DFT results

With optB88-vdW, we obtain for cubic BaF2 a mean atomic volume of 20.5 Å³/atom. In experiments on BaF2 (Fm-3m), the volume is 19.86 Å³/atom (diffraction).
Calculations on greenockite (CdS) with LDA+U yield a mean atomic volume of 24.1 Å³/atom. As measured, CdS (P63mc) has a volume of 25.12 Å³/atom (diffraction).
Calculations on Au1 In2 [Fm-3m] (-1% axial strain in the [001] direction) with r2SCAN meta-GGA yield a mean atomic volume of 23.7 Å³/atom. In experiments on unstrained Au1 In2 (Fm-3m), the volume is 22.91 Å³/atom (diffraction).
Calculations on Ge2 Ta1 Zr1 [R-3m] with DFT (PBEsol) yield a mean atomic volume of 18.6 Å³/atom.
Calculations on Cd1 Pb1 S2 [P-4m2] with MS2 yield a mean atomic volume of 30.2 Å³/atom.
With DFT-LDA, we obtain for perovskite-type LuRh3B a mean atomic volume of 13.7 Å³/atom. When it is measured, the volume is 13.99 Å³/atom (diffraction).
With PET-OMat-S (machine-learned potential), we obtain for K1 La1 S2 [R-3m] (pressurized to 4.5 GPa) a mean atomic volume of 26.7 Å³/atom. In experiments on K1 La1 S2 (R-3m) at ambient pressure, the volume is 28.79 Å³/atom (300 K, diffraction).
With DFT (PBE), we obtain for antifluorite Rh2P a mean atomic volume of 14.2 Å³/atom. In experiments on it, the volume is 13.90 Å³/atom (diffraction).